Calculated properties

LDA gives silver indium selenide (R3m, rhombohedral) a DOS within ~0.2 eV of EF of 0.179 states/eV per atom, a mean Fermi velocity ⟨vF⟩ of 2.920 10⁵ m/s and a total energy with respect to the I-42d structure of 69.40 meV per atom.

PBEsol gives Ga2HgBa2O6 (R-3m, rhombohedral) a density ρ of 6.349 g/cm^3, a mean nearest-neighbor separation of 1.996 Å, a lattice parameter a of 5.951 Å, a c of 18.18 Å and a mean Ga-site bond distance (CN = 3) of 1.779 Å.

HSE06 predicts that Ge2SbInS5 (P3m1, trigonal) has a calculated smallest direct gap of 0.167 eV.

GFN1-xTB (tight binding) predicts that Al4PAs3 (Cc) has a bulk modulus B0 of 68 GPa.

In the lab, unstrained GaInO3 (P63/mmc) shows a volume of 11.42 Å³/atom (diffraction). PBE+D3(BJ) predicts that GaInO3 (R-3, rhombohedral) (+2% biaxial strain in the (0001) plane) has an average volume per atom of 11.8 Å³/atom.

PET-OMAD-S (machine-learned potential) predicts that CdPb3SSe3 (R3m, rhombohedral) (+2% biaxial strain in the (0001) plane) has a strain energy Es of 4.222 meV per atom and a half-trace of the in-plane stress tensor (compression negative) of 1.265 GPa.

optB86b-vdW predicts that antiperovskite SnSr3O has a calculated E_gap of 0.00 eV.

optB88-vdW predicts that Sn2Si5C2Ge5 (R3m) (remark: doubtful: it includes the strain energy of another functional's geometry) has an E_f of 0.38 eV atom⁻¹.

SevenNet-0 (machine-learned potential) predicts that Sn2NiAg5 (Pm, monoclinic) has a bulk modulus B0 of 78 GPa.

GW (G0W0@PBE) gives AlInSc2N4 (Pmmm, orthorhombic) a calculated E_gap of 1.76 eV.

PBEsol gives Al3InMg2O8 (R-3m, rhombohedral) (remark: doubtful) a mh* (harmonic average over directions) of 1.721 m_e.

PBE+SOC gives Mo3WTa2 (Amm2, orthorhombic) (+6.75% shear strain between [001] and [100]) a calculated E_gap of 0.00 eV.